Computed values

1. quaternary Heusler MnCoNiSn, +1% (001) biaxial strain: MACE-MPA-0 (machine-learned potential) volume 14 Å³/atom
2. MgCdHg3S5 in R3m, #160, -3% (10-10) biaxial strain: PBEsol+D3(BJ) volume 24 Å³/atom
3. tetraarsenic trisulfide in R-3m, #166, under 1.5 GPa pressure: HSE06+D3(BJ) volume 19 Å³/atom; vs expt.: As4S3 (Pnma) at ambient pressure: volume 26.28 Å³/atom (diffraction)
4. Ba4N2HI in R-3m, #166, +0.75% strain applied along the [0001] axis: PBEsol volume 27 Å³/atom
5. stannous telluride in P63mc, #186: vdW-DF3-opt2 volume 34 Å³/atom; vs expt.: SnTe (Fm-3m): volume 31.11 Å³/atom (diffraction)
6. SrPdCu2 in R-3m, #166: MACE-MPA-0 (machine-learned potential) volume 21 Å³/atom
7. LaYCu2O2Te2 in P4mm: PBEsol volume 19 Å³/atom
8. InGaS2 in R3m, +1% uniaxial strain along [0001]: LDA volume 23 Å³/atom
9. GaAl3AsSb3 in P3m1: HSE06 volume 28 Å³/atom
10. TaZnAl2 in I-4m2, #119: HISS volume 15 Å³/atom
11. YSc2Ni3 in P4/mmm, #123: LDA volume 15 Å³/atom
12. H5NCl2 in Imm2, #44, under 4 GPa pressure: r2SCAN+D3(BJ) volume 12 Å³/atom
13. CaYPt2 in P4/mmm, #123, +0.75% strain applied along the [001] axis: LDA volume 20 Å³/atom
14. Sc4O4I3Br in Cm, #8: r2SCAN+D3(BJ)-ATM volume 22 Å³/atom
15. WGeSi in Fdd2: r2SCAN+rVV10 volume 14 Å³/atom
16. Pt4Pd3Au5 in Cm, #8: r2SCAN-L volume 16 Å³/atom
17. CsICl2 in R-3m: r2SCAN volume 36 Å³/atom; vs expt.: volume 35.27 Å³/atom (diffraction)
18. RbMgCl3 in Pm-3m, -0.5% biaxial strain in the (110) plane: PBEsol+D3 volume 24 Å³/atom; vs expt.: unstrained RbMgCl3 (P63/mmc): volume 25.54 Å³/atom (diffraction)
19. β-AgMgSb in P4/nmm: MS-B86bl volume 22 Å³/atom; vs expt.: AgMgSb (I-4c2): volume 22.27 Å³/atom (diffraction)
20. TiGeO4 in I-4m2, #119, +1.2% (001) biaxial strain: rigid-ion Morse (force field) volume 11 Å³/atom
21. SnWMoS6 in Cm: optB88-vdW volume 20 Å³/atom
22. YHgGa2Al in F222, #22: PET-OMat-S (machine-learned potential) volume 21 Å³/atom
23. Y2SSe2 in Immm, +1.5% biaxial strain in the (100) plane: r2SCAN volume 29 Å³/atom
24. Ga5BAs6 in Pmm2, #25: PET-OMAD-S+D3(BJ) (machine-learned potential) volume 20 Å³/atom
25. Cs2ZnSiTe4 in I-42m, #121: PET-OMat-S+D3(BJ) (machine-learned potential) volume 36 Å³/atom
26. LaRhSi in P4/nmm, #129: r2SCAN (remark: doubtful: it relaxed to a cell whose proportions differ from the given one's by over 8%) volume 22 Å³/atom
27. Zr4PdHg in P4/mmm, #123: r2SCAN+SOC volume 21 Å³/atom
28. Sr2AgAl in Amm2, #38: PBEsol volume 32 Å³/atom
29. Na2AgF3 in Immm: vdW-DF3-opt1 volume 13 Å³/atom
30. ZnPtSb in F-43m, #216: r2SCAN volume 20 Å³/atom
31. PdAu2Zn in I-4m2: r2SCAN+rVV10 volume 16 Å³/atom
32. Y2CuAl3 in Cm, #8: vdW-DF3-opt2 volume 20 Å³/atom